| Compound | Space group | Case | Theory | Remark | Computed band gap [eV] | lab value |
|---|---|---|---|---|---|---|
| ordered Ta0.5Nb0.5Mo | Fm-3m | - | r2SCAN meta-GGA | - | 0.00 | - |
| Mo4V2C3 | P31m | - | r2SCAN meta-GGA | - | 0.00 | - |
| CaPtSn2Si | I4mm | - | r2SCAN meta-GGA | - | 0.00 | - |
| Cu4AlGaS6 | Cm | -1.2% biaxial strain parallel to (001) | MS-B86bl | - | 0.00 | - |
| Li2AlO2F | P-3m1 | - | LAK | - | 8.13 | - |
| B2 RhAl | Pm-3m | -2% biaxial strain in the (110) plane | HSE06 hybrid DFT | - | 0.00 | - |
| Nb2RuAg | P4/mmm | - | HSE06 hybrid DFT | - | 0.00 | - |
| MoZn7 | Fm-3m | - | PBEsol+DMFT | - | 0.00 | - |
| Na3UO4 | I4/mmm | - | TPSSh | - | 2.32 | - |
| CuRh3 | I4/mmm | - | r2SCAN meta-GGA | - | 0.00 | - |
| Cd6SeTe5 | P-4m2 | on the lattice of Hg6SeTe5 | HSE06 hybrid DFT | - | 1.49 | - |
| theta-alumina | - | uniaxial [010] strain of -1% | M05-2X | - | 10.30 | unstrained Al2O3 (θ, C2/m): band gap 7.4 eV |
| LaScN2 | Cmmm | on the lattice of YScN2 | HSE06 hybrid DFT | - | 0.00 | - |
| CaLaPd2As2 | P-3m1 | +2.4% uniaxial strain along [11-20] | HSE12s+SOC | - | 0.00 | - |
| MgZnSSe | P6_3mc | - | M05-2X | - | 5.46 | - |
| Na2Li2ZrO4 | C2/m | - | HSE06 hybrid DFT | - | 5.10 | - |
| FrTlI2 | R-3m | - | optB86b-vdW | - | 2.83 | - |
| MnTe | Cmc21 | - | B3PW91 | - | 3.22 | MnTe (P63/mmc): band gap 1.3 eV (approximate) |
| Be4TeO7 | F-43m | - | DFT-LDA | - | 1.74 | - |
| tin diselenide | R-3m | - | DFT-LDA | - | 0.15 | SnSe2 (1T layered hexagonal (trigonal), P-3m1): band gap 1.0 eV (optical absorption) |
| Ti2VMo2 | R-3m | - | HSE06 hybrid DFT | - | 0.00 | - |
| BiSeBr | P63mc | +0.75% biaxial strain in the (0001) plane | RS-DDH+SOC | - | 1.18 | unstrained BiSeBr (Pnma): band gap 1.5 eV (experimental value quoted from Springer Materials) |
| kesterite-type CZTS | - | - | HSEsol | - | 1.23 | - |
| HfPt2Ga | P63/mmc | -0.75% biaxial strain in the (11-20) plane | HSE06 hybrid DFT | - | 0.00 | - |
| Na2AgF3 | Immm | - | HSE06 hybrid DFT | - | 3.34 | - |
| CaZnGa4O8 | F-43m | - | PBE0 | - | 4.93 | - |
| FrBiBr6 | R-3 | - | r²SCANh+SOC | - | 0.99 | - |
| CaCu2SiSe4 | I-42m | keeping the CaCu2SiS4 lattice | GW (G₀W₀@HSE06) | doubtful: the k-mesh, or the interpolation on it, may be too coarse | 2.18 | - |
| InGa4As2Sb3 | Imm2 | +1% biaxial strain parallel to (001) | r²SCAN+SOC | - | 0.00 | - |
| MnFePtAl | F-43m | - | HSE06 hybrid DFT | - | 0.00 | - |
| Ba2Ni3Ga | Pmm2 | - | HSE06 hybrid DFT | - | 0.00 | - |
| HfTiCoNi | Amm2 | keeping the HfZrCoNi lattice | DFT-LDA | - | 0.00 | - |